First-principles data

According to PBEsol, BaSrTi2O6 [Amm2] (at 4 GPa) has a theoretical direct band gap of 2.111 eV. Measurements on BaSrTi2O6 (alloy, Pm-3m) find a smallest direct gap of 3.96 eV (film, optical transmittance).
According to HSE06@PBE, CsSnCl2Br perovskite [P4/mmm] (+1% biaxial strain parallel to (001)) has a theoretical direct band gap of 1.216 eV. Measurements on unstrained CsSnCl2Br (alloy, Pm-3m) find a band gap of 2.42 eV (diffuse reflectance).
According to PBEsol, InAuS3 [C2/c] (+2.4% biaxial strain in the (100) plane, other dimensions held) has a theoretical direct band gap of 0.633 eV.
At the HSE06 level, ZnY6SiN8 [Pm] shows a theoretical direct band gap of 2.269 eV.